At the PBEsol level, cubic ZrCo2Al in Pm-3m, #221 shows a net magnetic moment μ of 0.22 μB per atom. When ZrCo2Al (Fm-3m) is measured, the saturation moment per atom is 0.1975 μB.
At the r2SCAN level, H4PbNCl3 in R3 shows a conduction-band effective mass of 0.52 m_0.
According to PET-OMat-S (machine-learned potential), hexagonal Nb4HgAlC2 in P-6m2, #187 has a c44 of 89.89 GPa, a Poisson's ratio (Hill) of 0.264, a longitudinal acoustic velocity (polycrystalline average) of 5.723 km/s, an isotropic aggregate VS of 3.241 km/s and a θD from the mean sound velocity of 430.8 K.
According to r2SCAN, ScPb2TaO6 in P4/mbm (-3% uniaxial strain along [100]) has a V/N of 13.3 Å3/atom.
At the LDA level, triclinic YSO in P1, #1 shows an orientationally averaged effective hole mass (harmonic average) of 1.572 m_0.
At the HSE06 level, Na2MgHgF6 in R3 shows a computed electronic band gap of 4.40 eV.
According to WC, PbSi2 in P3m1 has a density of states within about 0.4 eV of the Fermi energy of 0.161 states/eV per atom.
At the PBEsol level, orthorhombic Hf2CoAl3 in Cmmm, #65 shows a density of states within about 0.2 eV of the Fermi energy of 0.743 states/eV per atom.
According to r2SCAN, Cs3ClBr2 in P-3m1 has a V/N of 46.9 Å3/atom.
At the GAM level, tetragonal RbTl2TaSe4 in I-42m, #121 shows a conduction-band effective mass of 2.19 m_0.
At the r2SCAN level, trigonal Nb2C in P-3m1, #164 shows a unit cell dimension a of 3.133 angstrom, a lattice parameter c of 4.982 angstrom, a mass density of 7.754 g/cm³, an average distance from each atom to its closest neighbor of 2.197 angstrom, a shortest C–X distance (X in the first shell) of 2.197 angstrom and a distance from C to its farthest first-shell neighbor of 2.197 angstrom. As measured, it has a = 3.128, c = 4.974 Å (Mo2C type, pseudohexagonal) and a density of 7.85 g/cm³ (Mo2C type, x-ray).
At the RPA@r2SCAN level, orthorhombic Cu3Ga2Sn in Amm2, #38 shows a heat of formation of 0.05 eV per atom.
According to PBEsol, tetragonal FeAg9Zn2 in P4/mmm, #123 has a mass density of 10.08 g/cm³, an average distance from each atom to its closest neighbor of 2.815 angstrom, a unit cell dimension a of 3.992 angstrom, a lattice parameter c of 11.96 angstrom and a mean bond length between the Ag site and its 12 nearest neighbours of 2.822 angstrom.
At the PBEsol level, monoclinic Ir2Ag3Cu2 in C2/m, #12 shows a heat of formation of 0.33 eV per atom.
According to r2SCAN, NbIrCoAl in P42/mmc has a mass density of 10.69 g/cm³, an average distance from each atom to its closest neighbor of 2.655 angstrom, a unit cell dimension a of 4.324 angstrom, a lattice parameter c of 6.167 angstrom and a mean bond length between the Co site and its 14 nearest neighbours of 2.832 angstrom.
At the PBEsol level, LiAgPb2Te2F2 in P-4m2 shows a conduction-band effective mass of 0.24 m_0.
At the PBEsol level, trigonal Y3PSb2 in P-3m1, #164 (biaxially strained by +0.75% in the (0001) plane) shows a density of states within about 0.2 eV of the Fermi energy of 0.178 states/eV per atom, an energy relative to the unstrained structure of 0.914 meV/atom and a ⟨σ∥⟩ (tension positive) of 0.783 GPa.
At the r2SCAN level, tetragonal CoPd2Zn in P4mm, #99 (biaxially strained by +1.5% in the (001) plane) shows a ⟨σ∥⟩ (tension positive) of 1.606 GPa.
According to PBEsol, CoAgRu5 in R3m has a density of states within about 0.2 eV of the Fermi energy of 1.199 states/eV per atom, a spin polarization around the Fermi energy of -6.06 % and a highest spin moment of any atom of 1.253 Bohr magnetons.
According to PBEsol, trigonal SrBPO5 in P3221, #154 (in the unit cell of BaBPO5) has an absorption edge at α = 10 μm⁻¹ of 6.924 eV, a reflectivity R(λ = 589 nm) of 6.969 %, a real refractive index (589 nm) of 1.717, an imaginary refractive index (589 nm) of 0.000, a real refractive index (193 nm) of 2.079 and an imaginary refractive index (193 nm) of 0.030.
According to WC, orthorhombic GaInPAs in Pmm2, #25 (pressurized to 0.5 GPa) has a computed min. direct gap of 0.214 eV.
At the optB86b-vdW level, trigonal FePtPd2 in P3m1, #156 (↑↑↓↓ spin order) shows a density of states within about 0.4 eV of the Fermi energy of 1.160 states/eV per atom, a highest spin moment of any atom of 2.852 Bohr magnetons and a ΔE vs. the FM-start solution of 169.8 meV per Fe atom.
According to PET-OMat-S (machine-learned potential), trigonal NaCrS2 in P-3m1, #164 has a heat of formation of -0.95 eV per atom.
At the PBEsol level, orthorhombic YAsTe in Pnma, #62 (sheared by +1.5% between the [001] and [100] axes) shows a real refractive index (589 nm) of 2.838, a real refractive index (193 nm) of 1.306 and an imaginary refractive index (193 nm) of 2.280.
At the HSEsol level, tetragonal Ni12AlAs3 in P4/mmm, #123 shows a computed electronic band gap of 0.00 eV.
At the r2SCAN level, monoclinic SrTaH7 in P21/m, #11 shows a heat of formation of -0.23 eV per atom.
At the PBEsol level, cubic Pb2FeNbO6 in Fm-3m, #225 (in the unit cell of Pb2AlNbO6) shows a net magnetic moment μ of 0.10 μB per atom.
According to HSE06, cubic LiMgPtPb in F-43m, #216 has a wavenumber of the lowest-lying optical phonon at the Brillouin zone centre (negative if imaginary) of 95.40 cm⁻¹.
At the SCAN+rVV10 level, monoclinic C10H8Br2Fe in P21, #4 (pressurized to 3 GPa) shows a V/N of 9.7 Å3/atom. When C10H8Br2Fe (P21) at ambient pressure is measured, the volume is 11.53 Å³/atom (100 K, diffraction).
At the PET-OMat-S (machine-learned potential) level, tetragonal Ca4Bi2O in I4/mmm, #139 shows a V/N of 27.0 Å3/atom.
According to M06-SX, trigonal V2Sn3Se10 in P-3m1, #164 (pressurized to 8 GPa) has a computed electronic band gap of 0.00 eV.
According to TASK, SrCaSe4 in P4/nbm (on the lattice of SrCaTe4) has an absorption edge at α = 10 μm⁻¹ of 4.154 eV, a reflectivity R(λ = 589 nm) of 15.06 %, a real refractive index (589 nm) of 2.268, an imaginary refractive index (589 nm) of 0.000, a real refractive index (193 nm) of 2.695 and an imaginary refractive index (193 nm) of 1.419.